## monoclinic Cd2 Pb2 Se5 Zn1 [Cm]
MACE-MPA-0 (machine-learned potential) results
remark: without LO-TO splitting
highest zone-center phonon frequency: 189 cm⁻¹

## Co4PdFe [Pmm2]
MACE-MPA-0 (machine-learned potential) results
volume: 12.1 Å³ per atom

## cubic calcium boride [Pm3̄m]
rSCAN results
remark: doubtful: it includes the strain energy of another functional's geometry
formation energy: -0.47 eV per atom
expt.: formation enthalpy = -28.6 kcal/mol (298 K)

## tetragonal Cu3 Zr4 [I4/mmm]
SOGGA results
formation energy: -0.12 eV per atom

## orthorhombic La1 Ni1 O3 [Imma]
MACE-MPA-0 (machine-learned potential) results
volume: 11.9 Å³ per atom
expt.: La1 Ni1 O3 (R-3c): volume = 11.25 Å³/atom (diffraction)

## wolframite-type magnesium tungsten oxide [P2/c], ε_biax = -0.5% in the (001) plane
DFT (r2SCAN) results
remark: doubtful
hole mass (harmonic mean over directions): 4.086 m_e

## cubic As3 P1 Y4 [Pm3̄m]
DFT (r2SCAN) results
lowest optical phonon at the zone centre (negative if imaginary): 98.21 cm⁻¹

## rhombohedral As1 B2 Ga2 N3 [R3m], in the Ga₂B₂N₃P lattice
DFT (r2SCAN) results
mean distance to the nearest neighbour: 1.713 Å
mean distance from the As site to its 3 nearest neighbours: 1.949 Å